wurtzite MgTe
functional: PET-OMat-S+D3(BJ) (machine-learned potential)
mean atomic volume: 33.0 Å³ per atom
experiment: volume = 32.42 Å³/atom (diffraction)

ordered In<sub>0.4</sub>Al<sub>0.6</sub>P in R3m, no. 160
functional: PBEsol
m<sub>e</sub>*: 0.35 m_e

In4AlPAs4 in Imm2
functional: r2SCAN
mean atomic volume: 26.7 Å³ per atom

Hf<sub>2</sub>In<sub>2</sub>C in R-3m, no. 166
functional: HSE06
ΔH<sub>f</sub>: -0.62 eV atom⁻¹

NbPt<sub>2</sub>SSe<sub>5</sub> in P3m1, no. 156, at 2 GPa
functional: r2SCAN+D3(BJ)
mean atomic volume: 20.3 Å³ per atom

LaAuZn<sub>2</sub>Si in Imm2, no. 44
functional: mBEEF
near-Fermi-level density of states (DOS, window half-width ≈ 0.2 eV): 0.342 states/eV per atom

Sc<sub>6</sub>AsN<sub>5</sub> in P31m, no. 157
functional: DD-r2SCANH
calculated lowest direct band-gap energy E<sub>dir</sub>: 3.014 eV

BaMgAg<sub>2</sub>V<sub>2</sub>O<sub>8</sub> in P-3, no. 147
functional: HSE06
calculated E<sub>g</sub>: 4.38 eV

GeIn2Te4 in I-4
functional: WC
orientationally averaged effective hole mass (harmonic average): 0.569 m_e

PbZnSSe in R3m, no. 160
functional: r2SCAN+rVV10
lattice parameter a: 3.955 Å
c-axis length: 72.34 Å
theoretical density: 5.851 g/cm³
nearest-neighbor distance averaged over all atoms: 2.536 Å
minimum first-shell coordination distance d<sub>min</sub> of Se: 2.410 Å
largest Se–ligand distance in the first coordination shell: 2.809 Å

NaHSe in P2<sub>1</sub>/m, no. 11
functional: LDA
Debye temperature from elastic constants: 244.2 K

Pd5AuIn4 in P4/mmm
functional: SCAN
calculated E<sub>g</sub>: 0.00 eV

CrAg<sub>3</sub>Te<sub>4</sub> in P-43m, no. 215
functional: MACE-MPA-0 (machine-learned potential)
ΔH<sub>f</sub>: -0.06 eV atom⁻¹

YSc<sub>6</sub>InN<sub>8</sub> in C2/m, no. 12, +2% biaxial strain in the (001) plane
functional: PBEsol
calculated E<sub>g</sub>: 0.33 eV

Sc<sub>2</sub>InB<sub>2</sub>N<sub>5</sub> in P-1, no. 2
functional: SevenNet-l3i5+D3(BJ) (machine-learned potential)
lowest zone-centre optic mode frequency (negative when imaginary): 87.28 cm^-1

NaAc<sub>2</sub>FeO<sub>6</sub> in Fm-3m, no. 225
functional: HSE06
remark: not the ground state; doubtful
orientationally averaged effective hole mass (harmonic average): 3.589 m_e

CuZnS<sub>2</sub> in P3m1, no. 156
functional: RPA@r2SCAN
ΔH<sub>f</sub>: -0.61 eV atom⁻¹

ordered Pd<sub>3</sub>Te<sub>0.5</sub>Se<sub>3.5</sub> in Cm, no. 8
functional: r2SCAN+rVV10
lattice parameter a: 22.54 Å
b-axis length: 3.797 Å
c-axis length: 6.546 Å
theoretical density: 7.861 g/cm³
nearest-neighbor distance averaged over all atoms: 2.492 Å
angle between the a and c axes of the conventional cell: 95.77 deg

Zr2Ag2Tl3Sn in Fmmm
functional: SevenNet-0 (machine-learned potential)
Voigt–Reuss–Hill shear modulus: 17.86 GPa
VRH Young's modulus: 49.75 GPa
Poisson's ratio ν<sub>H</sub> in the Hill approximation: 0.393
v<sub>L</sub> (polycrystal): 3.130 km s⁻¹
v<sub>t</sub> (polycrystal): 1.316 km s⁻¹
Debye temperature from elastic constants: 156.4 K

Li<sub>2</sub>Lu<sub>2</sub>Pd<sub>2</sub>SnSi in R3m, no. 160
functional: PBEsol
remark: without LO-TO splitting
highest Γ-point phonon frequency: 400 cm^-1

C24H20O4 in P21/c, at 2 GPa
functional: HSE06+D3(BJ)
calculated E<sub>g</sub>: 0.76 eV

AgCo<sub>4</sub>Ni<sub>3</sub> in P3m1, no. 156, -2.25% biaxial strain in the (0001) plane
functional: EAM (force field)
mean atomic volume: 11.6 Å³ per atom

RbAlSe2O8 in P-3m1
functional: PBEsol
remark: without LO-TO splitting
highest Γ-point phonon frequency: 999 cm^-1

Y<sub>4</sub>P<sub>3</sub>Bi in Pm-3m, no. 221, at 0.5 GPa
functional: r2SCAN
lattice parameter a: 5.845 Å
theoretical density: 5.467 g/cm³
nearest-neighbor distance averaged over all atoms: 2.923 Å
minimum first-shell coordination distance d<sub>min</sub> of Bi: 2.923 Å
largest Bi–ligand distance in the first coordination shell: 2.923 Å
ΔV/V: -0.652 %